First-principles data

1. Na<sub>2</sub>LiClBr<sub>2</sub> [#156]: DFT (PBEsol) electron band mass 0.35 m0
2. hexagonal ZnS, under biaxial strain of +1.5% in the (10-10) plane: DFT (PBEsol) ε<sub>s</sub> 9.1 [experimental value: unstrained ZnS (F-43m): static permittivity 8.9 (300 K, oscillator fit to infrared reflectivity)]
3. InAu<sub>2</sub>Sb<sub>3</sub> [#156], under 1.5 GPa: DFT (PBE) volume 30.9 A^3/atom
4. ordered HgS<sub>0.5</sub>Se<sub>0.5</sub> [#115]: DFT (PBEsol) lowest zone-center optical phonon frequency (negative if imaginary) 19.00 cm-1